Computed values

Q: What does DFT-PBEsol give for a (11-20)-oriented surface of hafnium tantalum carbide HfTaC2 in #166 (6.4 Å film)?
A: The work function is 3.84 eV.

In the lab, NbC (Fm-3m) shows a work function of 4.1 eV.
Q: What does DFT-PBEsol give for a (110)-oriented surface of NbC (columbium carbide) in #216 (8.5 Å film)?
A: The work function is 4.01 eV.

Task: estimate the DFT-r2SCAN result for a (001)-oriented surface of platinum cobalt silicide PtCo2Si6 in #71 (17.3 Å film).
Answer: work function 4.98 eV

Q: What does DFT-PBE give for a two-dimensional crystal of WTeSe in #6 (2 layers) (remark: doubtful)?
A: The work function is 4.33 eV.

Q: What does DFT-PBE give for a two-dimensional crystal of zirconium tin selenide ZrSnSe4?
A: The work function is 5.94 eV.

Q: What does DFT-PBE give for a (100)-oriented surface of CoPtGeSi in #4 (14.4 Å film)?
A: The work function is 4.65 eV.

Q: What does DFT-PBEsol give for a (010)-oriented surface of Mo2GeSi3 in #38 (4.6 Å film)?
A: The work function is 4.31 eV.

Task: estimate the DFT-PBE result for the (001) surface of Ti2NbN3 in I4/mmm (19.2 Å film).
Answer: work function 3.18 eV

Q: What does DFT-PBE give for a (001)-oriented surface of nisbite (nickel diantimonide) (5.8 Å film)?
A: The work function is 4.50 eV.

Q: What does DFT-PBE give for a (010)-oriented surface of intermetallic MnFe2 in #65 (8.0 Å film)?
A: The work function is 4.76 eV.

Task: estimate the DFT-r2SCAN result for a (10-10)-oriented surface of tungsten molybdenum nitride W2MoN3 in #189 (12.9 Å film).
Answer: work function 4.64 eV

Q: What does r2SCAN+rVV10 give for a (11-20) film of Y2C (about 7 Å thick)?
A: The work function is 2.91 eV.

Q: What does DFT-PBE give for the (100) surface of TiSi in Cmmm (5.4 Å film)?
A: The work function is 4.00 eV.

Q: What does revPBE give for a (11-20)-oriented surface of intermetallic MoRu in #187 (4.1 Å film)?
A: The work function is 3.98 eV.

Task: estimate the vdW-DF2 result for a two-dimensional crystal of AlPS3.
Answer: work function 5.26 eV

Task: estimate the DFT-PBEsol result for a (100)-oriented surface of intermetallic AgCu2AuSn2 in #107 (8.2 Å film).
Answer: work function 4.45 eV

Q: What does DFT-PBE give for a (11-20)-oriented surface of intermetallic TiCu in #187 (5.4 Å film)?
A: The work function is 3.26 eV.

As measured, the (0001) surface of Zn (P63/mmc) has a work function of 4.26 eV ((0001) face, photoelectric).
Q: What does DFT-PBE give for a (0001)-oriented surface of hcp zinc metal in #194 (14.8 Å film)?
A: The work function is 4.10 eV.

Task: estimate the DFT-PBEsol result for a (110) slab of intermetallic Al2Cu (about 8 Å thick, with Sn for the outermost Al).
Answer: work function 4.29 eV

Task: estimate the DFT-r2SCAN result for a (010) slab of magnesium zinc oxide MgZn2O3 (about 15 Å thick ({110} on the underlying cubic axes), with Cu for the outermost Zn).
Answer: work function 5.64 eV

In experiments on C (graphene monolayer, P63/mmc), the work function is 4.65 eV (monolayer, ultraviolet photoemission spectroscopy).
Q: What does DFT-r2SCAN give for a sheet of C in R-3m (4 layers)?
A: The work function is 4.33 eV.

Q: What does DFT (LDA) give for a sheet of SnCuO2 in P4mm (3 layers) (remark: doubtful)?
A: The work function is 4.93 eV.

Q: What does AM05 give for a (110)-oriented surface of L10 MnGa in #123 (5.8 Å film)?
A: The work function is 4.35 eV.

Q: What does DFT-PBEsol give for a (100)-oriented surface of intermetallic Ti2Cu in #139 (4.3 Å film)?
A: The work function is 3.81 eV.

Task: estimate the DFT-PBEsol result for a (100) slab of RuB2 (ruthenium diboride) (about 7 Å thick, with Ir for the outermost Ru).
Answer: work function 5.30 eV

Q: What does DFT-PBEsol give for a (10-10)-oriented surface of nickel copper antimonide NiCuSb2 in #164 (7.0 Å film)?
A: The work function is 4.72 eV.

In experiments on Mg (P63/mmc), the work function is 3.66 eV.
Q: What does PBE+D3(BJ) give for a (10-10)-oriented surface of hcp elemental magnesium in #194 (16.5 Å film)?
A: The work function is 3.70 eV.

Q: What does WC give for a (11-20)-oriented surface of chromium platinum telluride CrPtTe2 in #164 (4.2 Å film)?
A: The work function is 4.48 eV.

Task: estimate the DFT (LDA) result for a (110)-oriented surface of Zr5CN4 in #139 (9.2 Å film).
Answer: work function 2.89 eV

Task: estimate the DFT (LDA) result for a (100) film of Nb2Mo3 (about 13 Å thick ({211} on the underlying cubic axes)).
Answer: work function 4.28 eV

Q: What does DFT-PBEsol give for a (100)-oriented surface of iridium platinum silicide IrPtSi2 in #31 (5.3 Å film)?
A: The work function is 4.92 eV.

Q: What does DFT (LDA) give for the (110) surface of InGa in Pm-3m (12.5 Å film)?
A: The work function is 4.15 eV.